| crystal | space group | case | method | remark | calculated smallest direct gap [eV] | experiment |
|---|---|---|---|---|---|---|
| WTeO6 | P4/mmm | - | WC | - | 1.201 | - |
| Sc2InAlN4 | P2/m | -1.5% biaxial strain in the (001) plane, other dimensions held | HSE06 | - | 2.647 | - |
| YInGaN<sub>3</sub> | I4mm | - | PBE0 | doubtful: the step to a band edge, which was taken from another method's bands, may not hold here | 1.810 | - |
| TiSO5 | Pnma | +2% uniaxial strain along [010], other dimensions held | PBEsol | - | 2.182 | - |
| AlSiGeTaO<sub>8</sub> | I-4m2 | (001) biaxial strain, ε = +1% | GLLB-SC | - | 6.567 | - |
| HfZrO4 | P-4m2 | at 12 GPa | HSE06@PBE | - | 6.455 | - |
| wurtzite beryllium telluride | - | - | HSE06@PBE | - | 3.489 | BeTe (zinc blende, F-43m): smallest direct gap = 4.1 eV (300 K, optical reflection) |
| In<sub>2</sub>GaAlS<sub>6</sub> | P-6m2 | P = 3 GPa | PBE | - | 0.436 | - |
| CaSrTi<sub>2</sub>O<sub>6</sub> | P4/mmm | same cell size and shape as PbSrTi<sub>2</sub>O<sub>6</sub> | PBE | - | 2.039 | - |
| HgZn3S4 | P3m1 | +2.25% shear strain between [1-100] and [11-20] | mBJ | - | 1.874 | - |
| PbSnSSe | Amm2 | uniaxial [100] strain of -3%, laterally clamped | LDA | - | 0.505 | - |
| 2H-tungsten(IV) selenide | P6<sub>3</sub>/mmc | - | GFN1-xTB (tight binding) | - | 1.970 | smallest direct gap = 1.69 eV (0 K, reflectance of the A exciton) |
| ordered Sn<sub>0.5</sub>Si<sub>0.5</sub>O<sub>2</sub> | F-43m | same cell size and shape as GeSiO<sub>4</sub> | mBJ | - | 7.710 | - |
| Pb<sub>2</sub>GaNbO<sub>6</sub> | P4/mmm | same cell size and shape as Pb<sub>2</sub>InNbO<sub>6</sub> | PBE0@PBE | - | 3.742 | - |
| ordered Ge<sub>0.25</sub>Si<sub>0.75</sub>O<sub>2</sub> | C2 | under uniaxial strain of -1.6% in the [010] direction | r2SCAN | - | 5.566 | - |
| TiSiC<sub>2</sub> | P3m1 | - | HSE06 | - | 1.655 | - |